hexagonal KScP2O6 (P63/mmc, #194) by DD-r2SCANH -> calculated E_g 7.77 eV
hexagonal Th3Pd5 (P-62m, #189) by r2SCAN meta-GGA -> theoretical density 11.65 g/cm3, energy above the convex hull of competing phases -9 meV/atom, cohesive energy (E_coh) 5.68 eV per atom, DOS(E_F) 0.54 per eV per atom
tetragonal Mn2UO6 (P42/mnm, #136) by r2SCAN+U -> net spin moment 0.00 μ_B/atom
tetragonal ZrNi2Si3 (I4/mmm, #139) by r2SCAN meta-GGA -> bulk modulus 173 GPa
(H3O)2Sr(SO4)2 (R-3c) by r2SCAN+rVV10 -> net spin moment 0.00 μ_B/atom
monoclinic Ca2MnSbO6 (P21/c, #14) by DFT (PBE) -> theoretical density 4.83 g/cm3, energy above the convex hull of competing phases 30 meV/atom, cohesive energy (E_coh) 5.09 eV per atom
rhombohedral NbSeBr (R3m, #160) by r2SCAN meta-GGA (remark: the magnetic order is undecided) -> highest magnetic moment on any atom 0.46 μB, saturation magnetic polarisation J_s 0.08 T, min(E_non-FM) − E_FM 0.0 meV per magnetic atom
hexagonal Hf3Nb2Ga3Si (P63/mcm, #193) by r2SCAN meta-GGA -> volume per atom 17.5 A^3/atom
rock-salt YSb (Fm-3m) by r2SCAN meta-GGA -> volume per atom 29.9 A^3/atom [experiment: volume = 29.28 Å³/atom (diffraction)]
orthorhombic UWO5 (P2221, #17) by r2SCAN+U (remark: the magnetic order is undecided) -> net spin moment 0.07 μ_B/atom
monoclinic TlAg5Te3 (P21/m, #11) by DFT (PBE) -> net spin moment 0.00 μ_B/atom
CaAlTaO5 (C2/c) by r2SCANh -> net spin moment 0.00 μ_B/atom
RbTaS3 (P63mc) by HSEsol -> calculated E_g 0.82 eV
hexagonal SrZnSn (P63/mmc, #194) by r2SCAN+rVV10 -> bulk modulus 45 GPa
cubic KVF6 (Fm-3m, #225) by DFT (PBE) -> theoretical density 1.86 g/cm3, energy above the convex hull of competing phases -119 meV/atom, cohesive energy (E_coh) 4.52 eV per atom
orthorhombic RuRhH6 (Imm2, #44), non-spin-polarized by r2SCAN meta-GGA -> E_f 0.12 eV per atom
tetragonal K5Co2Fe3O10 (I-42d, #122) by r2SCAN+U -> highest magnetic moment on any atom 3.67 μB, saturation magnetic polarisation J_s 0.00 T, min(E_non-FM) − E_FM -310 meV per magnetic atom
tetragonal LaCoRuSi2 (I-4m2, #119) by r2SCAN meta-GGA -> bulk modulus 124 GPa
hexagonal LiErS2 (P63/mmc, #194) by rev-vdW-DF2 -> volume per atom 20.4 A^3/atom
orthorhombic Ca3La3Sb4 (Cmmm, #65) by r2SCAN meta-GGA -> net spin moment 0.10 μ_B/atom
hexagonal TlSe (P63/mmc, #194) by r2SCAN+rVV10 -> bulk modulus 51 GPa [experiment: TlSe (TlSe type (TlSe I), I4/mcm): bulk modulus = 26.8 GPa (polycrystal, 298 K, high-pressure X-ray diffraction)]
ZnTe by r2SCAN meta-GGA -> volume per atom 28.6 A^3/atom [experiment: volume = 28.22 Å³/atom (diffraction)]
MgCd2TeS2 (I-4m2) by r2SCAN meta-GGA -> theoretical density 4.46 g/cm3, energy above the convex hull of competing phases 51 meV/atom, cohesive energy (E_coh) 2.97 eV per atom
rhombohedral ScFeCo2 (R-3m, #166) by DFT (PBE) -> theoretical density 6.70 g/cm3, energy above the convex hull of competing phases 15 meV/atom, cohesive energy (E_coh) 5.03 eV per atom, DOS(E_F) 0.97 per eV per atom